{"formula": "Hf3Al", "sg": "Pm-3n", "case": "on the lattice of Nb3Al", "xc": "HSE06", "computed band gap Eg [eV]": 0.0}
{"formula": "C₃H₉ClSi", "sg": "P2₁/m", "xc": "HSE12s", "computed minimum direct energy gap [eV]": 7.322}
{"formula": "Fe₃Sn", "sg": "P6₃/mmc", "case": "spins parallel", "xc": "SOGGA", "V/N [Å³ per atom]": 13, "observed": "Fe3Sn (P63/mmc): volume 13.98 Å³/atom (diffraction)"}
{"formula": "AuCu₂Al", "sg": "P4/mmm", "xc": "MACE-MPA-0 (machine-learned potential)", "Hill-averaged shear modulus GH [GPa]": 46.61, "Young's modulus E in the Hill approximation [GPa]": 125.9, "elastic stiffness c11 [GPa]": 176.5, "elastic stiffness c12 [GPa]": 128.0, "elastic stiffness c13 [GPa]": 118.4, "elastic stiffness c33 [GPa]": 184.0}